Computed values

According to GGA-PBE, the (100) facet of GeSi2 (C2/m, No. 12) (11.8 Å slab, dangling bonds saturated with H) has a theoretical electronic band gap of 1.00 eV. According to GGA-PBE, AlGa3P4 (P-43m, No. 215) has a theoretical electronic band gap of 1.63 eV. In the lab, bulk MgTi2O5 (pseudobrookite, Cmcm) shows a band gap of 3.4 eV. At the GGA-PBE level, the (001) facet of pseudobrookite-type MgTi2O5 (14.8 Å thick layer) shows a theoretical electronic band gap of 2.28 eV. Experiment gives CdTe (F-43m) a band gap of 1.44 eV (298 K). According to PBE+D3, CdTe has a theoretical electronic band gap of 0.58 eV. According to PW91, the (111) facet of AuCu3-type ScIn3 (Pm-3m, No. 221) (10.3 Å thick layer) has a theoretical electronic band gap of 0.00 eV. According to GGA-PBEsol, Sc2AlGa3 (R-3m, No. 166) has a theoretical electronic band gap of 0.00 eV. At the r²SCAN level, 2H-AgCoO2 (P6_3/mmc, No. 194) shows a theoretical electronic band gap of 1.06 eV. As measured, bulk Cd2P3Cl (C2/c) has a band gap of 1.87 eV (powder). According to GGA-PBE, the (001) surface of Cd2P3Cl (C2/c) (3.8 Å film) has a theoretical electronic band gap of 1.61 eV.